{"formula": "strontium lanthanum gallate (SrLaGaO4)", "sg": "I4mm, No. 107", "case": "same cell size and shape as SrLaAlO4", "experimental value": "unstrained SrLaGaO4 (tetragonal, I4/mmm): electronic permittivity = 4.54 (along a, infrared reflectance); unstrained SrLaGaO4 (alloy, I4/mmm): refractive index = 2.0189 (in the basal plane, ellipsometry at 488 nm)", "xc": "PBEsol", "lowest optical-branch frequency at the BZ center (negative for an imaginary mode) [1/cm]": 114.7, "orientationally averaged electronic relative permittivity εr,∞": 4.590, "static refractive index n(0) averaged over directions": 2.143, "optical anisotropy Δn (ne − no)": 0.046}
{"formula": "As5P", "case": "atomically thin sheet, isotropic in-plane strain of +0.75%", "xc": "PBEsol", "lowest optical-branch frequency at the BZ center (negative for an imaginary mode) [1/cm]": -34.84}
{"formula": "GaRh6Ti", "sg": "P4/mmm, No. 123", "xc": "PET-OMat-S (machine-learned potential)", "lowest optical-branch frequency at the BZ center (negative for an imaginary mode) [1/cm]": 86.63}
{"formula": "Be2CdMgS4", "sg": "P3m1, No. 156", "xc": "PBEsol", "lowest optical-branch frequency at the BZ center (negative for an imaginary mode) [1/cm]": 34.08, "orientationally averaged electronic relative permittivity εr,∞": 5.319, "static refractive index n(0) averaged over directions": 2.306, "optical anisotropy Δn (ne − no)": 0.055}
{"formula": "Li3BiSe4", "sg": "I-42m", "xc": "PET-OMat-S (machine-learned potential)", "lowest optical-branch frequency at the BZ center (negative for an imaginary mode) [1/cm]": 45.53}
{"formula": "C9H6FeO8", "sg": "P-1, No. 2", "case": "1.5 GPa", "xc": "PET-MAD-S 1.6+D3(BJ) (machine-learned potential)", "lowest optical-branch frequency at the BZ center (negative for an imaginary mode) [1/cm]": 40.24}
{"formula": "AlCd2AgTe4", "sg": "I-42m, No. 121", "xc": "PBEsol", "lowest optical-branch frequency at the BZ center (negative for an imaginary mode) [1/cm]": 32.89}
{"formula": "Ru2CoNi2Al3", "sg": "R3m", "xc": "r2SCAN", "lowest optical-branch frequency at the BZ center (negative for an imaginary mode) [1/cm]": 128.2}
{"formula": "ordered Si0.5Ge0.5", "sg": "P-6m2, No. 187", "case": "biaxial ε∥ = +1.5%, (10-10) plane", "xc": "r2SCAN", "lowest optical-branch frequency at the BZ center (negative for an imaginary mode) [1/cm]": 67.63}
{"formula": "SrBaSbBr", "sg": "R3m, No. 160", "xc": "PBEsol", "lowest optical-branch frequency at the BZ center (negative for an imaginary mode) [1/cm]": 60.39}
{"formula": "SnIn2", "sg": "Fm-3m, No. 225", "xc": "PBEsol", "remark": "doubtful: differences from other cells or methods may come from unequal k-meshes, smearings or other settings", "lowest optical-branch frequency at the BZ center (negative for an imaginary mode) [1/cm]": 90.44}
{"formula": "SrNi2GaAl", "sg": "I-4m2", "xc": "MACE-MPA-0 (machine-learned potential)", "lowest optical-branch frequency at the BZ center (negative for an imaginary mode) [1/cm]": 114.1}